SrNbSe3 (space group Pm-3m) / DFT-PBEsol / density of states within about 0.2 eV of the Fermi level: 0.344 states/eV per atom
USb2 (space group P4/nmm, No. 129) / hybrid DFT (HSE06) (remark: not the ground state) / density of states within about 0.2 eV of the Fermi level: 0.301 states/eV per atom / largest spin moment on one atom: 1.992 μB; vs expt.: ordered moment 1.9 μB (single crystal, for U, elastic neutron scattering)